Formula; Symmetry; Case; Functional; Remark; Result; experiment
Fe2Ni2O; Cmmm, No. 65; +1.5% uniaxial strain along [001]; PBEsol; -; magnetic moment 1.50 Bohr magnetons per atom; -
AgGaSn; I4mm, No. 107; +1% biaxial strain in the (001) plane; LDA; -; density of states within about 0.2 eV of the Fermi energy 0.421 states/eV per atom; -
Cs3LuCl3Br3; R3m; at 1 GPa; PBEsol; -; effective mass of electrons 0.39 m₀; -
MoWSe4; -; sheet; PW91; -; EA 3.80 eV; -
SrCaTi2O6; Cmmm; -; MACE-MPA-0+D3(BJ) (machine-learned potential); -; E_form -3.37 eV per atom; -
Gd3Ni6Al2; Im-3m, No. 229; -; PBE+U; -; maximum site-projected spin moment 6.970 μ_B; -
B20 CrSi; -; +2% biaxial strain in the (001) plane; PBEsol; -; "density 5.474 g cm⁻³; avg. NN distance rNN 2.309 Å; shortest Cr nearest-neighbour distance 2.309 Å; maximum first-shell bond length around chromium 2.851 Å; strain perpendicular to the (001) plane -1.202 %"; unstrained CrSi (B20, P213): density = 5.38 g/cm³
WMoS2Se2; Pm, No. 6; +3% biaxial strain in the (001) plane; PBE0@PBE; -; theoretical direct gap Eg,dir 2.262 eV; WMoS2Se2 (alloy, P63/mmc): optical gap = 1.74 eV (nanostructure, UV-Vis absorbance)
Na2ZnSiO4; C222_1, No. 20; -; r2SCAN; -; "density 3.346 g cm⁻³; avg. NN distance rNN 1.834 Å; lattice parameter a 7.504 Å; b 7.566 Å; unit-cell parameter c 7.114 Å; average Zn-site bond length (4 nearest neighbors) 1.955 Å"; Na2ZnSiO4 (Pc): density = 3.4 g/cm³ (single crystal)
WSb; P6_3/mmc, No. 194; -; PBEsol; doubtful; volume per atom 21.1 Å³ per atom; -
BN; Fmm2, No. 42; at 2 GPa; HSE06; -; theoretical direct gap Eg,dir 5.889 eV; BN (hexagonal layered, P63/mmc): smallest direct gap = 6.36 eV (film, 300 K, photocurrent excitation spectroscopy)
CuBiSe2; Pmmn, No. 59; +2.4% biaxial strain in the (010) plane; PBE+D3; -; density of states within about 0.2 eV of the Fermi energy 0.273 states/eV per atom; -
Ta3NbO10; Pm, No. 6; -0.8% biaxial strain in the (001) plane; PET-MAD-S 1.6 (machine-learned potential); -; "strain energy 1.811 meV/atom; mean in-plane stress σ∥ (positive = tensile) -2.178 GPa"; -
InGa3Al2P2As4; P1, No. 1; -; r2SCAN; -; volume per atom 22.8 Å³ per atom; -
TiMo3C4; P3m1, No. 156; -; LDA; -; volume per atom 11.4 Å³ per atom; -
Cu2V2O7; C2/m, No. 12; -; PBE; -; "lattice parameter a 8.698 Å; b 8.325 Å; unit-cell parameter c 5.416 Å; density 3.295 g cm⁻³; avg. NN distance rNN 1.750 Å; cell angle beta (conventional cell) 118.8 deg"; Cu2V2O7 (β (ziesite), C2/c): density = 3.869 g/cm³ (calculated from X-ray cell)
MgZnSi2As4; I-4, No. 82; -3.6% uniaxial strain along [110]; r2SCAN; doubtful; effective mass of electrons 0.25 m₀; -
K3BiNb2O9; P4mm, No. 99; +1.2% biaxial strain in the (001) plane; PBE; -; volume per atom 14.1 Å³ per atom; -
In2SbAs; P-4m2; +3% uniaxial strain along [001]; WC; -; theoretical band gap Eg 0.00 eV; InAs0.50Sb0.50 (alloy, zinc blende, F-43m): band gap = 0.11 eV (film, 5 K, magneto-infrared transmission)
TaNb4N5; Cm, No. 8; -; PET-MAD-S 1.6 (machine-learned potential); -; volume per atom 10.9 Å³ per atom; -
ThRu2Ge2; I4/mmm, No. 139; -; r2SCAN; -; density of states within about 0.2 eV of the Fermi energy 0.440 states/eV per atom; -
Nb3V3S8; Pm, No. 6; +1.2% biaxial strain in the (100) plane; MACE-MPA-0 (machine-learned potential); -; volume per atom 18.5 Å³ per atom; -
NiCoO2; R-3m; +2.25% biaxial strain in the (0001) plane, other dimensions held; PBEsol; -; "avg. NN distance rNN 1.836 Å; shortest Co nearest-neighbour distance 1.906 Å; maximum first-shell bond length around cobalt 1.906 Å"; -
TlAuSnF6; P3m1, No. 156; -; AM05; -; effective mass of electrons 1.57 m₀; -